GGA-PBE predicts that Gd2O3 in Ia-3 has a volume of 16 Å³/atom. As measured, it has a volume of 15.70 Å³/atom (diffraction).
RPBE predicts that CuP2 in P21/c, monoclinic has a volume of 17 Å³/atom. Measurements on it find a volume of 16.14 Å³/atom (diffraction).
rev-vdW-DF2 predicts that InBr3 in C2/m, monoclinic has a volume of 31 Å³/atom. As measured, it has a volume of 30.33 Å³/atom (diffraction).
LDA predicts that CrBr3 in R-3, rhombohedral has a volume of 24 Å³/atom. When CrBr3 (R-3) is measured, the volume is 25.74 Å³/atom (diffraction).